DFT (PBEsol) gives PbZn3Se2Te2 (space group Cm) (+2.4% biaxial strain in the (010) plane, other dimensions held) a mean NN distance of 2.584 angstrom, a minimum distance from Se to its nearest neighbors of 2.466 angstrom and a longest Se bond length in the first coordination shell of 2.490 angstrom.

DFT (PBEsol) predicts that the gallium aluminum nitride GaAl5N6 (space group R3) has a static dielectric constant ε0 of 9.

In experiments on CdS (P63mc), the volume is 25.12 Å³/atom (diffraction). rSCAN gives wurtzite CdS (space group P63mc) an average volume per atom of 25 Å^3/atom.

r2SCAN meta-GGA gives MgZnO2 (space group C2/m) (at 10 GPa) an average volume per atom of 9 Å^3/atom.

PBE+D3(BJ) gives ordered W0.5Mo0.5S1.75Se0.25 (space group Cm) (biaxial ε∥ = +1.2%, (100) plane) an a of 24.97 angstrom, a unit cell dimension b of 3.204 angstrom, a lattice parameter c of 5.549 angstrom, a density of 6.622 g/cm^3, a mean NN distance of 2.421 angstrom and a minimum distance from S to its nearest neighbors of 2.401 angstrom.

LDA (VWN) predicts that intermetallic MnSn2 (space group I4/mcm) has a magnetic moment of 0.6 μB per atom.

When ZnSnP2 (chalcopyrite, I-42d) is measured, the band gap is 1.45 eV (300 K, direct, undoped). HSEsol predicts that ZnSnP2 (space group I-42d) (on the lattice of ZnSnAs2) has a theoretical smallest direct gap of 0.993 eV.

r2SCAN meta-GGA gives the lead tin zinc selenide Pb3Sn2ZnSe6 (space group P4mm) a theoretical smallest direct gap of 0.394 eV.